Calculations on CuGeAs₂ [I4̄2d, No. 122] with rVV10 yield a density of electronic states g(E) within roughly 0.4 eV on either side of the Fermi level of 0.434 states/eV per atom.

Calculations on WSTe [R3m, No. 160] (-1.5% equibiaxial strain in (0001)) with DD-RSH-CAM yield a theoretical energy gap of 1.1 eV.

With DFT (r2SCAN), we obtain for Rh₅Zn [P4/mmm, No. 123] (+0.8% equibiaxial strain in (001)) a lowest zone-center optical phonon frequency (negative if imaginary) of 90.13 cm^-1.

Calculations on Tl2SeI4 [I4/mmm] with PET-OMAD-S (machine-learned potential) yield a bulk elastic modulus of 13 GPa.

Calculations on Ag₂GaBTeSe₃ [P1, No. 1] with DFT (r2SCAN) yield a mh* (harmonic average over directions) of 0.269 m_e, a G_VRH of 18.45 GPa, a VRH Young's modulus of 49.35 GPa, a largest normal-mode wavenumber at the simulation cell's Brillouin-zone center of 539.3 cm^-1, an energy of mixing ΔE_mix (reference states: Ag₂GaBSe₄ and Ag₂GaBTe₄, both in space group I4̄) of 8.288 meV atom⁻¹ and a polycrystalline Poisson's ratio ν (Hill average) of 0.337.

With HSE06+D3(BJ), we obtain for 2H-stannic sulfide (-4.5% equibiaxial strain in (0001)) a theoretical energy gap of 2.2 eV. Experimentally, unstrained SnS2 (2H polytype, hexagonal layered, P-3m1) has a band gap of 2.25 eV (single crystal, 300 K, FTIR optical absorption).

With PET-OMat-S (machine-learned potential), we obtain for inverse Heusler Mn₂FeGa [F4̄3m, No. 216] a bulk elastic modulus of 175 GPa.

With PET-MAD-S 1.6 (machine-learned potential), we obtain for FrCs₄HBr₄ [I4/m, No. 87] (+3% strain applied along the [100] axis) a lowest zone-center optical phonon frequency (negative if imaginary) of -29.30 cm^-1.